Computed values

DFT (r2SCAN) predicts that VTiHf2O8 [Cm] (-2.25% axial strain along [001] at fixed cross-section) has a net magnetization of 0.08 Bohr magnetons per atom.

DFT (r2SCAN) predicts that CrZn3Ni3O8 [C2/m] has a net magnetization of 0.02 Bohr magnetons per atom.

DFT-PBE gives CdI2-type FeBr2 [P-3m1] a net magnetization of 1.33 Bohr magnetons per atom. In the lab, it shows a saturation moment per atom of 1.416 μB (in a saturating field, 4.2 K, magnetization above the metamagnetic transition at 3.15 T).

LAK gives FeMn3La4Si4 [Pmm2] ((001) plane strained biaxially by -3%) (remark: doubtful) a net magnetization of 0.54 Bohr magnetons per atom.

DFT-PBE gives Ru3O4 [Fd-3m] (remark: doubtful) a net magnetization of 0.04 Bohr magnetons per atom.

DFT (LDA) predicts that EuSrO2 [P2/m] (+3.6% uniaxial strain along [001]) has a net magnetization of 1.73 Bohr magnetons per atom.

rev-vdW-DF2 gives CuFeOS [P4/nmm] a net magnetization of 0.99 Bohr magnetons per atom.

DFT-PBEsol predicts that CrGeO4 [Cmmm] has a net magnetization of 0.33 Bohr magnetons per atom.